Computed values

According to r²SCAN, Rb2AuI4 (rubidium gold iodide) in Pbam has a bulk modulus of 9 GPa.
According to r²SCAN, CsZnP (cesium zinc phosphide) in P6_3/mmc has a bulk modulus of 38 GPa.
At the GGA-PBEsol level, La4GeSbTe2 in P2/m shows a bulk modulus of 59 GPa.
At the r²SCAN level, HfTaC2 (hafnium tantalum carbide) in R-3m shows a bulk modulus of 294 GPa.
At the r2SCAN+rVV10 level, AgMg2InSe4 (silver magnesium indium selenide) in Cm shows a bulk modulus of 47 GPa.
At the r2SCAN+rVV10 level, TaTe3 (tantalum telluride) in Cmcm shows a bulk modulus of 42 GPa.
According to r²SCAN, TiTaN2 (titanium tantalum nitride) in R-3m has a bulk modulus of 318 GPa.
At the r²SCAN level, BaTi2O5 (barium titanium oxide) in Pnma shows a bulk modulus of 108 GPa.
According to GGA-PBEsol, intermetallic Ti4Zn3Al in Pmmm has a bulk modulus of 121 GPa.
When P2O5 (amorphous) is measured, the bulk modulus is 24.8 GPa (293 K). According to r²SCAN, P2O5 in Fdd2 has a bulk modulus of 43 GPa.
At the r2SCAN+D4 level, Si2Te3 in P-31m shows a bulk modulus of 29 GPa.
At the r2SCAN+rVV10 level, Cu2CdSnTe2S2 in C2 shows a bulk modulus of 62 GPa.
According to r²SCAN, intermetallic NiRh2Ga3 in P4/mmm has a bulk modulus of 198 GPa.
According to r2SCAN+rVV10, AgGa2AsSe2 in I-4m2 has a bulk modulus of 64 GPa.
According to r²SCAN, intermetallic CoBe2 in I4/mmm has a bulk modulus of 179 GPa.
At the r2SCAN+U level, Sr5Cu2O8 (strontium copper oxide) in I4/mmm shows a bulk modulus of 106 GPa.
As measured, Sr2N (R-3m) has a bulk modulus of 33 GPa (synchrotron powder XRD in a diamond-anvil cell at room temperature). According to r²SCAN, Sr2N (strontium nitride) in R-3m has a bulk modulus of 27 GPa.
At the r²SCAN level, Sr3Ga2O6 (strontium gallium oxide) in I4/mmm shows a bulk modulus of 126 GPa.
At the r²SCAN level, intermetallic Sc3In5 in Cmmm shows a bulk modulus of 70 GPa.
At the r²SCAN level, VSeCl in I-4m2 shows a bulk modulus of 41 GPa.
At the r²SCAN level, intermetallic MgTi3Ni4 in R-3m shows a bulk modulus of 144 GPa.
Measurements on SnTe (Fm-3m) find a bulk modulus of 42 GPa (NaCl type, mean cation polyhedral modulus, equals crystal's by symmetry). According to r2SCAN+rVV10, cubic SnTe has a bulk modulus of 47 GPa.
According to GGA-PBEsol, Sc6SbSe5 in C2/m has a bulk modulus of 87 GPa.
At the r²SCAN level, NaSc3Se4 (sodium scandium selenide) in R-3m shows a bulk modulus of 61 GPa.
According to r2SCAN+rVV10, alpha-KNO3 in Pnma has a bulk modulus of 23 GPa.
At the r²SCAN level, intermetallic SmPtGa in Pnma shows a bulk modulus of 116 GPa.
As measured, SrSiO3 (Pm-3m) has a bulk modulus of 211 GPa (diamond-anvil cell P-V data). At the r²SCAN level, cubic perovskite SrSiO3 shows a bulk modulus of 229 GPa.
At the r2SCAN+U level, Cu3ZnW4O16 (copper zinc tungsten oxide) in P1 shows a bulk modulus of 130 GPa.
At the r2SCAN+rVV10 level, ZnC2O4N4H6 in Pc shows a bulk modulus of 30 GPa.
At the r²SCAN level, ordered ZnSnSb1.5P0.5 in C2 shows a bulk modulus of 53 GPa.
At the r²SCAN level, ZnIn2SeS3 in P2/m shows a bulk modulus of 33 GPa.
Experiment gives CaSb2 (P21/m) a bulk modulus of 34.7 GPa (powder, synchrotron X-ray diffraction in a diamond anvil cell). At the r2SCAN+rVV10 level, CaSb2 in C2/m shows a bulk modulus of 41 GPa.